Calculated properties

At the r²SCAN level, Ge4Ru3Si (space group P3m1) (-2.25% biaxial strain in the (0001) plane) shows a volume of 17.3 Å³/atom.
At the r²SCAN level, CNNb2 (space group Pmm2) (-1% biaxial strain in the (100) plane) shows a volume of 11.0 Å³/atom.
According to Stillinger-Weber (force field), HgZnS2 (mercury zinc sulfide) (space group P3m1) (+1% biaxial strain in the (11-20) plane) has a volume of 22.6 Å³/atom.
According to PET-OMat-S (machine-learned potential), Ag3CuNi2Sn2 intermetallic (space group Pm) has a volume of 16.2 Å³/atom.
According to GFN1-xTB (tight binding), gamma-copper(I) iodide (at 4 GPa) has a volume of 27.8 Å³/atom. When CuI (F-43m) at ambient pressure is measured, the volume is 27.74 Å³/atom (diffraction).
According to MACE-MPA-0 (machine-learned potential), TiVO4 (space group Pnc2) (-1.2% biaxial strain in the (100) plane) has a volume of 10.3 Å³/atom.
According to PET-OMat-S (machine-learned potential), Fe3Co4Ni2Si3 (iron cobalt nickel silicide) (space group P-3m1) has a volume of 11.1 Å³/atom.
According to WC, rock-salt PbSe (space group Fm-3m) (-2% uniaxial strain along [111]) has a volume of 28.2 Å³/atom. As measured, unstrained PbSe (Fm-3m) has a volume of 28.71 Å³/atom (diffraction).
According to PBE, As2GaIn2Sb (space group P3m1) has a volume of 29.9 Å³/atom.
At the PET-OMat-S (machine-learned potential) level, γ-stannous fluoride (-1% biaxial strain in the (001) plane) shows a volume of 19.1 Å³/atom. Experimentally, unstrained SnF2 (P212121) has a volume of 18.11 Å³/atom (diffraction).
According to PET-OMat-S+D3(BJ) (machine-learned potential), C4GeSi3 (space group P3m1) has a volume of 10.7 Å³/atom.
According to SevenNet-0+D3(BJ) (machine-learned potential), La2ScAlO6 (lanthanum scandium aluminum oxide) (space group R-3) has a volume of 12.0 Å³/atom.
According to SevenNet-l3i5 (machine-learned potential), C2HfSi (space group P-4m2) (remark: doubtful: it relaxed to a cell whose proportions differ from the given one's by over 8%) has a volume of 13.0 Å³/atom.
At the PBEsol level, LiAgTa2O6 (space group R3) shows a volume of 11.4 Å³/atom.
At the PBEsol level, Sc3NiC4 (scandium nickel carbide) (space group Immm) shows a volume of 10.9 Å³/atom.
At the PET-OMat-S (machine-learned potential) level, Sn3Ge5 (space group Pm) (at 2 GPa) shows a volume of 27.4 Å³/atom.
According to PET-OMat-S (machine-learned potential), SrMnTiSe4 (strontium manganese titanium selenide) (space group Imma) has a volume of 26.4 Å³/atom.
According to PET-MAD-S 1.6 (machine-learned potential), K2CuBiBr6 (potassium copper bismuth bromide) (space group Fm-3m) (at 2 GPa) has a volume of 30.7 Å³/atom.
According to SevenNet-0 (machine-learned potential), cubic potassium hexabromostannate has a volume of 35.2 Å³/atom.
According to PET-OMat-S (machine-learned potential), RbAgO (rubidium silver oxide) (space group I4/mmm) has a volume of 25.5 Å³/atom. Experiment gives it a volume of 23.74 Å³/atom (diffraction).
According to vdW-DF-C09, In2MgO6Si (space group P-6m2) has a volume of 11.7 Å³/atom.
At the GFN1-xTB (tight binding) level, Al5As4InP2 (space group Pmm2) (-1.2% biaxial strain in the (010) plane) shows a volume of 21.9 Å³/atom.
At the optB88-vdW level, WSSe (space group P-3m1) (+2.4% uniaxial strain along [1-100]) shows a volume of 20.3 Å³/atom.
At the SevenNet-l3i5 (machine-learned potential) level, TaVCo6 intermetallic (space group P-6m2) (at 12 GPa) shows a volume of 11.0 Å³/atom.
According to PBEsol, Rb2ZrWCl6 (rubidium zirconium tungsten chloride) (space group P-3m1) has a volume of 25.3 Å³/atom.
At the MACE-MPA-0 (machine-learned potential) level, HfNb5N6 (hafnium niobium nitride) (space group C2/m) (-2.4% uniaxial strain along [100]) shows a volume of 11.2 Å³/atom.
According to PBEsol, VWN2 (vanadium tungsten nitride) (space group Pmm2) (+0.8% biaxial strain in the (001) plane) has a volume of 9.4 Å³/atom.
At the PBE level, CoPd intermetallic (space group P3m1) (no spin) shows a volume of 13.0 Å³/atom.
At the SevenNet-l3i5 (machine-learned potential) level, vacancy-ordered double perovskite Cs2MoCl6 (space group Fm-3m) shows a volume of 32.9 Å³/atom. In experiments on Cs2MoCl6 (Fm-3m), the volume is 29.58 Å³/atom (293 K, diffraction).
According to MACE-MPA-0 (machine-learned potential), ScGaO3 (scandium gallium oxide) (space group R3c) has a volume of 11.0 Å³/atom.
At the PBEsol level, Mg3Zn5O8 (magnesium zinc oxide) (space group P3m1) (P3m1 order with 25% unlike pairs) shows a volume of 11.8 Å³/atom.
According to PBEsol, CdS (cadmium sulfide) (space group P3m1) (+3% biaxial strain in the (0001) plane) has a volume of 25.6 Å³/atom. When unstrained CdS (F-43m) is measured, the volume is 24.81 Å³/atom (diffraction).